Simulation summary

[r²SCAN] BaTiTeO6 (P312): enthalpy of formation = -2.45 eV per atom
[band alignment in G0W0 (on r2SCAN's bands)] CdCN2(10-14) surface (R-3m): ionization energy (G0W0) = 6.72 eV, depth of the G0W0 quasiparticle conduction band edge below the vacuum level = 2.50 eV
[r²SCAN] Sc2Rh5Sn (Pbam): average volume per atom = 15.6 Å^3/atom
[r²SCAN] Zr2Zn(101) surface (I4/mmm): specific surface energy = 1.84 J/m2
[r²SCAN] Pt6ZnIn (P4/mmm): average vacancy-set energy = 0.92 eV
[vdW-DF-cx] Bi2SnTe4 (R-3m): exfoliation energy normalised by in-plane area = 23.3 meV/Å^2, depth of the highest occupied state below the vacuum level in an isolated layer = 5.144 eV, net sheet magnetisation of a free-standing layer = 0 μB per nm², calculated monolayer Eg,dir − Eg = 0.17 eV, calculated Eg(monolayer) − Eg(bulk) = 0.44 eV
[r²SCAN] Pd5InAl2(114) surface (I4/mmm): specific surface energy = 1.38 J/m2
[r2SCAN, harmonic] ZrGeO4 (I41/a): lowest zone-center optical phonon frequency from r2SCAN (imaginary modes shown as negative) = 169 cm^-1, frequency of the top phonon branch at Γ at the r2SCAN level, ignoring LO-TO splitting = 794 cm^-1, min. cell-doubling phonon freq. (r2SCAN, imaginary as negative) = 93 cm^-1, softest unstable phonon frequency calculated with the r2SCAN functional (negative, or 0 if there is none) = 0 cm^-1, r²SCAN maximum phonon frequency ω_max = 834 cm^-1, centre of gravity of the r²SCAN vibrational density of states = 415 cm^-1; vs observed: highest zone-centre phonon = 802 cm⁻¹ (powder, Raman spectroscopy)
[GW (G0W0@r2SCAN)] LiSiF5 (P-1): calculated energy band gap = 13.61 eV
[r²SCAN] Ba24NbMo7O48 (P1): crystal density = 6.15 g/cc, energy relative to competing phases = 11 meV per atom, atomization energy per atom = 5.71 eV per atom
[HSE] fergusonite NdNbO4 (remark: 4f levels left out): calculated minimum direct band gap = 5.36 eV, calculated band gap with SOC = 5.28 eV
[r²SCAN] ordered HfGe0.125Si0.875 (P-1): enthalpy of formation = -0.83 eV per atom